DFT results

| compound | space group | system | theory | V/N [Å³ per atom] | lab value |
|---|---|---|---|---|---|
| ZnPdP4 | Pc, #7 | -2% uniaxial deformation along [001] | DFT-PBEsol | 16.5 | - |
| AlCuAgPt | Pmmm, #47 | +0.5% uniaxial deformation along [010] | optB88-vdW | 15.1 | - |
| Co2Pb3Si4O14 | C2, #5 | - | PBE+U | 12.9 | - |
| ilmenite-type MnCoO3 | - | - | PET-OMat-S (machine-learned potential) | 10.1 | - |
| rhombohedral Al4C3 | - | - | PET-OMAD-S (machine-learned potential) | 11.5 | volume 11.42 Å³/atom (diffraction) |
| Co2NbGe | Fm-3m, #225 | external pressure of 8 GPa | CHGNet 0.3.0 (machine-learned potential) | 12.8 | - |
| Cd2Hf | P63/mmc, #194 | (0001) plane strained biaxially by +2% | PET-MAD-S 1.6 (machine-learned potential) | 21.2 | - |
| β-Si3N4 | P63/m | at 10 GPa | GFN1-xTB (tight binding) | 10.8 | Si3N4 (P63/m) at ambient pressure: volume 10.39 Å³/atom (200 K, diffraction) |
| CrZrN2 | P4/mmm, #123 | - | DFT-PBE | 10.9 | - |
| AlIn3Sb4 | Pmm2, #25 | (100) plane strained biaxially by +1.5% | SevenNet-0 (machine-learned potential) | 35.4 | - |
| zinc-blende FeN | F-43m | -1.6% uniaxial strain along [110] | PET-OMat-S (machine-learned potential) | 9.4 | unstrained FeN (F-43m): volume 9.99 Å³/atom (diffraction) |
| Ti3ZrO8 | P2, #3 | -0.8% uniaxial deformation along [001] | GFN1-xTB (tight binding) | 9.7 | - |